DFT results

tin germanide SnGe7 (No. 215) by DFT (PBE) → ΔEf 0.03 eV atom⁻¹
K2SnGeBr6 (No. 6) by r2SCAN meta-GGA → mean atomic volume 35.2 Å³ per atom
Si4C (No. 8) by PET-OMAD-S (machine-learned potential) → mean atomic volume 15.7 Å³ per atom
intermetallic W2AuAl5 (No. 123), under 5 GPa by DFT (PBE) → mean atomic volume 15.2 Å³ per atom
Ga2AlP2Sb (No. 8) by PET-MAD-S 1.6 (machine-learned potential) → θD from elastic constants 358.6 K
Sr2Mg9Gd2Au7 (P-4m2) by PBE+U → total magnetic moment per atom 0.79 μ_B/atom
Hf4AuCu (C2/m), -2% biaxial strain in the (001) plane by MACE-MPA-0 (machine-learned potential) → mean atomic volume 19.2 Å³ per atom
PbZrN2 (P3m1) by GW (G0W0@PBE) → theoretical minimum direct band gap 1.574 eV
MoSiC2 (P3m1) by PET-OMat-S (machine-learned potential) → mean atomic volume 11.6 Å³ per atom
PdN6H12O4 (C2/m) by r2SCAN+rVV10 (remark: doubtful: two programs disagree under rev-vdW-DF2) → lattice parameter b 6.989 Å, c-axis lattice parameter 5.930 Å
GeSb2Te4, two-dimensional structure by PBE+D2 → theoretical electronic band gap 0.39 eV
Sn2Si3Ge5 (No. 119), biaxially strained by -1.2% in the (001) plane by HSE06 hybrid DFT → theoretical minimum direct band gap 0.784 eV
Mg2PbAsBr3 (No. 123) by PET-OMat-S (machine-learned potential) → stiffness matrix element C44 15.17 GPa
lanthanum yttrium aluminum oxide LaYAl2O6 (No. 155) by WC → theoretical minimum direct band gap 4.540 eV
intermetallic RuAl (No. 198) by DFT (PBE) → mean atomic volume 14.1 Å³ per atom [observed: RuAl (Pm-3m): volume 13.39 Å³/atom (diffraction)]
W2Nb2STe7 (No. 8) by DFT (PBE) → theoretical electronic band gap 0.00 eV